Crystal	Space group	Case	Functional	Result	measured
ordered CsSnBr2Cl0.5I0.5	Amm2	-	HSE06 hybrid DFT	harmonic average of the effective mass of holes over crystal directions 0.144 m_e	-
zirconium(IV) sulfide (ZrS2)	R-3m	+0.5% biaxial strain parallel to (0001)	HSE06+D3(BJ)	calculated bandgap 1.46 eV	unstrained ZrS2 (1T octahedral layered, P-3m1): band gap 1.68 eV